Calculated properties

Sr₃InGeN₂ (space group P2₁/m, #11) by r2SCAN+rVV10 -> theoretical band gap 0.00 eV
molybdenum diselenide (space group P-6m2, #187) by HSE06+D3 -> theoretical least direct gap 2.13 eV, density 6.79 g/cm³, energy above competing phases 51 meV/atom; vs lab value: MoSe2 (2H, P63/mmc): smallest direct gap 1.6 eV; MoSe2 (P63/mmc): density 6.9 g/cm³
Li₆O₂(O₂) (space group C2/m, #12), temperature: 300 by Boltzmann equation in r2SCAN -> mean lattice thermal conductivity in r2SCAN at 300 K 7.16 W/(m K), lattice thermal conductivity in its worst direction at 300 K by the Boltzmann equation in r2SCAN 6.08 W/(m K), ratio of the best direction's lattice thermal conductivity to the worst's at 300 K by the Boltzmann equation in r2SCAN 1.35, mean width of the phonons, as a share of their frequency, in r2SCAN at 300 K 3.8 %, share of the lattice thermal conductivity that is tunnelling between modes at 300 K by the Boltzmann equation in r2SCAN 12 %
TbTl (space group Cmcm, #63) by PBEsol, quasi-harmonic to first order -> mean linear thermal expansion at 300 K by PBEsol 12.8 10⁻⁶/K, mean linear thermal expansion from 300 to 1000 K by PBEsol 12.9 10⁻⁶/K, mean Grüneisen parameter at 300 K by PBEsol 1.60, thermal pressure coefficient at 300 K by PBEsol 2.42 MPa/K
Cd₂IBr₃ (space group Pmn2₁, #31) by HSE06 with spin-orbit coupling -> band gap with spin-orbit coupling in HSE06 2.54 eV, spin splitting at the valence edge in HSE06 94 meV, Rashba coefficient of the valence edge in HSE06 1.07 eV Å, share of the valence edge's spins on one axis in HSE06 100 %, overall share of the valence edge's spins on one axis in HSE06 100 %, spin splitting at the conduction edge in HSE06 2 meV
Mg₂PdIn₂ (space group P4mm, #99) by r2SCAN+rVV10 -> net moment 0.00 μB/atom
Rb₂HfI₆ (space group P-3m1, #164) by r2SCAN+rVV10 -> volume 41.6 Å³/atom
ReTc₃ (space group P-6m2, #187) by r2SCAN -> density 13.90 g/cm³, energy above competing phases 1 meV/atom, cohesive energy 6.58 eV/atom, states at Fermi level 0.87 per eV per atom
scheelite-type LiBiF₄ by HSE06 -> theoretical band gap 6.27 eV
BaSi₄ (space group R-3m, #166) by r2SCAN -> energy of formation -0.16 eV/atom
magnesium metaborate (space group I-4, #82) by HSE06 -> theoretical band gap 8.59 eV
Cs₂ZnF₄ (space group Pnma, #62) by r2SCAN -> energy of formation -2.81 eV/atom
LiNiN (space group P4/mmm) by r2SCAN+rVV10 -> density 4.12 g/cm³, energy above competing phases 150 meV/atom, cohesive energy 3.93 eV/atom, states at Fermi level 0.33 per eV per atom
rubidium disilicate (space group C2/c, #15), gap: G0W0 by the Bethe-Salpeter equation (on r2SCAN's bands) -> binding energy of the lowest singlet exciton by the Bethe-Salpeter equation 1.000 eV, height of the first bright exciton above the lowest singlet 0.000 meV, separation of the lowest singlet from the first that isn't dark 0.000 meV, total oscillator strength of the first bright exciton 0.41 per nm³, best-polarised oscillator strength of the first bright exciton 1.2 per nm³, height of the lowest singlet exciton above the lowest triplet 137.5 meV
potassium pentasulfide (space group P2₁2₁2₁, #19) by r2SCAN+rVV10 -> volume 25.4 Å³/atom; vs lab value: volume 26.66 Å³/atom (diffraction)
B₂AsP (space group R3m, #160) by an independent-particle absorption spectrum (r2SCAN, shifted to HSE06's gap) -> electronic permittivity by independent particles 8.31, long-wave birefringence by independent particles 0.015, long-wave refractive index by independent particles 2.88, spread of the onset of absorption between polarisations 0.05 eV, theoretical height of the onset of absorption above the band gap 2.17 eV
BaPtH₄ (space group I4/mcm, #140) by r2SCAN+rVV10 -> energy of formation -0.53 eV/atom
Mg3NiPt2Sn3 (space group P3m1) by r2SCAN -> net moment 0.00 μB/atom
Cu2PSe4 (space group I-42m) by r2SCAN -> net moment 0.00 μB/atom
BaB₂P₄ (space group C2, #5) by r2SCAN+rVV10 -> theoretical least direct gap 1.81 eV
rock-salt tin monosulfide by vdW-DF-cx -> net moment 0.00 μB/atom
zirconium silicon selenide (space group P4/nmm, #129), wavelength: 633, thickness: 10 by PBEsol -> least plasma energy over polarisations 1.55 eV, reflectance at 633 nm 45 %, plasmonic quality −ε1/ε2 at 633 nm 0.00, lightness L* 73, redness a* 0.00, yellowness b* -1
Rb₂ZrTe₂Se (space group Cmc2₁, #36) by r2SCAN+rVV10 -> energy of formation -1.31 eV/atom
NaBeBN₂ (space group Ima2, #46) by r2SCAN -> electronic permittivity by r2SCAN 3.74
VO(AsO4) (space group P4/n) by r2SCAN (remark: without LO-TO splitting) -> top optical phonon 1034 cm-1
K₂P₂S₆ (space group Immm, #71) by r2SCAN+rVV10 -> density 2.19 g/cm³, energy above competing phases -46 meV/atom, cohesive energy 3.54 eV/atom
Th2PPo (space group R-3m) by r2SCAN+rVV10 -> volume 29.2 Å³/atom
Cs2GeI2Br2 (space group Fmm2) by DD-r2SCANH with spin-orbit coupling -> theoretical band gap 2.87 eV
ThOs2Al (space group R-3m) by r2SCAN -> density 14.48 g/cm³, energy above competing phases 59 meV/atom, cohesive energy 6.81 eV/atom, states at Fermi level 0.94 per eV per atom
Ca₃SbN (space group Pm-3m, #221) by r2SCAN -> electronic permittivity 8.63, lowest optical vibration at Γ 115 cm⁻¹, highest vibration at Γ, with the longitudinal shift 428 cm⁻¹, mean frequency of the polar vibrations 145 cm⁻¹
SbPTe₃ (space group R3m, #160) by HSE06 -> theoretical least direct gap 0.42 eV
STO (space group R-3c, #167) by HSE06 -> energy of formation -3.27 eV/atom; vs lab value: SrTiO3 (Pm-3m): formation enthalpy -1672.4 kJ/mol (298 K)